Calculated properties

VIr3 [Pm-3m] was studied in r²SCAN, where its theoretical VBM–CBM gap equals 0.00 eV.
A neutral Ge self-interstitial in cubic Si₄GeC₃ [P4̄3m] (32-atom cell, from the pure elements) was studied in LAK (remark: doubtful: it includes the strain energy of another functional's geometry), where its formation enthalpy equals 4.03 eV.
A neutral Al monovacancy (next to 1 P and 3 Sb) in rhombohedral Al₂PSb [R3m] (28-atom cell) was studied in GGA-PBE, where its mean outward displacement of first-shell atoms from the defect site equals -0.333 Å and its maximum atomic displacement in the host lattice equals 0.440 Å.
The (100) surface of Ga2BAs3 [Imm2] (5.7 Å film) was studied in revPBE+D3(BJ), where its electron affinity equals 4.61 eV.
SrAg2 [Imma] was studied in GGA-PBEsol, where its cell volume per atom equals 24.5 Å³/atom. When SrAg2 (Imma) is measured, the volume is 25.57 Å³/atom (diffraction).
trigonal SnGe₂S₃ (112̄0) [P3m1] (5.8 Å film) was studied in GGA-PBEsol, where its electron affinity equals 4.03 eV.
The (100) surface of Si5C [I-4m2] (5.4 Å film, hydrogen-capped) was studied in GGA-PBE, where its electron affinity equals 3.71 eV.
The (0001) surface of D019 Fe3Ge [P63/mmc] (8.3 Å film) was studied in PW91, where its near-Fermi-level density of states (DOS, window half-width ≈ 0.2 eV) equals 0.737 states/eV per atom, its spin polarization near E_F equals -18.34 % and its largest local magnetic moment (spin contribution) equals 2.280 μB.
Within PET-OMat-S (machine-learned potential), trigonal WMoN₂ (112̄0) [P3m1] (7.2 Å film) is found to have a surface energy γ of 1.31 J/m2.
A sheet of MoSSe was studied in r²SCAN, where its theoretical VBM–CBM gap equals 1.61 eV.
Al2FeCo3 [P-3m1] was studied in MACE-MPA-0 (machine-learned potential), where its formation energy equals -0.40 eV atom⁻¹.
tetragonal LaFeSi (100) [P4/nmm] (4.0 Å film) was studied in revPBE (remark: doubtful), where its work function Φ equals 2.91 eV. When LaFeSi (P4/nmm) is measured, the work function is 3.2 eV (powder).
orthorhombic TiVCo₂Si₂ [Pmn2₁] was studied in DFT-LDA (remark: doubtful: it includes the strain energy of another functional's geometry), where its formation energy equals -0.71 eV atom⁻¹.
Cd incorporated on the In sublattice (site 2 of 3) in monoclinic In₃GaP₃As [Cm] (1 in 12) was studied in PBE+D3(BJ) (remark: doubtful: it includes the strain energy of another functional's geometry), where its ΔE_sub equals 0.90 eV.
The neutral H interstitial in trigonal Al₆N₅P [P3m1] (36-atom cell) was studied in r²SCAN (remark: doubtful), where its near-Fermi-level density of states (DOS, window half-width ≈ 0.4 eV) equals 0.083 states/eV per atom.
Within GGA-PBEsol, Pb incorporated on the In sublattice in rhombohedral ScCdInO₄ [R3m] (1 in 4) is found to have a theoretical widest gap in the density of states around E_F of 0.678 eV and a theoretical E_gap (HOMO-LUMO) of 0.000 eV.
Within r2SCAN+rVV10, an atomically thin sheet of rhombohedral antimony(III) iodide [R3̄] (3 layers) (remark: doubtful: the result may have an error that comes from the set-up or the analysis) is found to have an average electron effective mass of 0.41 m0.
Within GGA-PBEsol, orthorhombic NbNi₃ [Pmmn] is found to have a cell volume per atom of 11.9 Å³/atom. When NbNi3 (Pmmn) is measured, the volume is 12.44 Å³/atom (diffraction).
Within r²SCAN, Zr₂InC MAX phase (101̄0) [P6₃/mmc] (5.8 Å film) is found to have a near-Fermi-level density of states (DOS, window half-width ≈ 0.2 eV) of 0.752 states/eV per atom.
orthorhombic TlGaSeTe [Fmmm] was studied in HSE06@PBE, where its theoretical VBM–CBM gap equals 0.67 eV.
Within DFT-LDA, Fe incorporated on the Mo sublattice (next to 6 S) in rhombohedral Mo₂S₃Se [R3m] (1 in 8) is found to have a cell spin magnetic moment of 2.053 μB and a largest local magnetic moment (spin contribution) of 1.950 μB.
Within PET-OMat-S (machine-learned potential), neutral In on the Al site in trigonal In₂AlPSb₂ [P3m1] (24-atom cell, from the pure elements) is found to have a formation enthalpy of -0.06 eV.
Within r2SCAN+rVV10, platinum (remark: doubtful: the average over energy may be far from the value at the Fermi level itself, and can even change the other way) is found to have a near-Fermi-level density of states (DOS, window half-width ≈ 0.4 eV) of 1.437 states/eV per atom.
Within HSE, rocksalt cadmium monoxide (001) (14.1 Å film) is found to have a theoretical minimum vertical band gap of 2.321 eV. In the lab, bulk CdO (rock salt, Fm-3m) shows a smallest direct gap of 2.3 eV.